Within r²SCANh, La2SeO5 (Aem2) is found to have a computed smallest direct gap of 4.690 eV.

Within SCAN, wurtzite GaP (+2.25% shear strain between [1-100] and [11-20]) is found to have a computed smallest direct gap of 1.613 eV. When GaP (wurtzite, P63mc) is measured, the band gap is 2.13 eV (nanostructure, 4 K).

Within M06-2X, rhombohedral HgK2Rb2P2 (R-3m, rhombohedral) is found to have a computed smallest direct gap of 3.048 eV.

Within DFT-LDA, C10H2F4O2Te (P-1) is found to have a computed smallest direct gap of 2.381 eV.